First-principles data

DFT (PBEsol) predicts that orthorhombic Gd2Co5IrPt4 [Immm] has a mass density of 14.05 g/cm^3, a mean nearest-neighbor separation of 2.543 Å, a unit-cell parameter a of 4.971 Å, a lattice constant b of 8.507 Å, a c-axis lattice parameter of 8.838 Å and a mean interatomic distance between iridium and its 8 nearest neighbouring atoms of 2.607 Å.

PET-OMAD-S (machine-learned potential) gives orthorhombic ZnCdSSe [Pmc2_1] a formation energy of -0.7 eV/atom.

PET-MAD-S 1.6 (machine-learned potential) gives HfCu3SeS3 [R3m] a formation energy of -0.7 eV/atom.

r2SCAN meta-GGA gives tetragonal Mg2SnSiN4 [I-42m] a formation energy of -0.9 eV/atom.

HSE06 hybrid DFT gives monoclinic K4SnGeSe2Te2 [Pm] a V/N of 38 A^3/atom.

MACE-MPA-0 (machine-learned potential) gives rhombohedral Cd5S4Te [R3m] (remark: without LO-TO splitting) an ω_max(Γ) of 269 cm^-1.

BEEF-vdW predicts that tetragonal PtRh4Au4 [I4/mmm] has a spin polarization near the Fermi level of -23.15 %, a largest on-site spin moment of 0.845 Bohr magnetons and a ΔE_mix vs. I4/mmm Pt5Au4 and I4/mmm Rh5Au4 of -5.533 meV/atom.

DFT (PBEsol) predicts that rhombohedral Zn2CdTeO6 [R3] has a lowest optical phonon frequency at Γ (imaginary shown as negative) of 92.17 cm^-1.

HSE06 hybrid DFT predicts that Au3In [I4/mmm] has a formation energy of -0.1 eV/atom.

Measurements on CuAlS2 (I-42d) find a static permittivity of 7. DFT (PBEsol) gives CuAu-ordered CuAlS2 a static dielectric constant of 9.

r2SCAN0 gives rhombohedral Cs2Pb2O3 [R-3m] a computed direct band gap of 2.878 eV.

HSE06 hybrid DFT gives tetragonal CaCdO2 [P4/mmm] (remark: doubtful: it includes the strain energy of another functional's geometry) a ΔE_mix vs. Fm-3m CaO and Fm-3m CdO of -18.1 meV/atom.

DFT-LDA predicts that orthorhombic CsZnI3 [Cmc2_1] (remark: doubtful: it relaxed to a cell whose proportions differ from the given one's by over 8%) has a V/N of 39 A^3/atom.

PET-OMat-S (machine-learned potential) predicts that orthorhombic Ca2CuNi2 [Immm] (remark: without LO-TO splitting) has an ω_max(Γ) of 247 cm^-1.

DFT-LDA gives tetragonal MoZn3 [P4/mmm] (remark: without LO-TO splitting) an ω_max(Γ) of 254 cm^-1.

PET-OMat-S (machine-learned potential) predicts that tetragonal ZrNi5As [P4/mmm] has a formation energy of -0.3 eV/atom.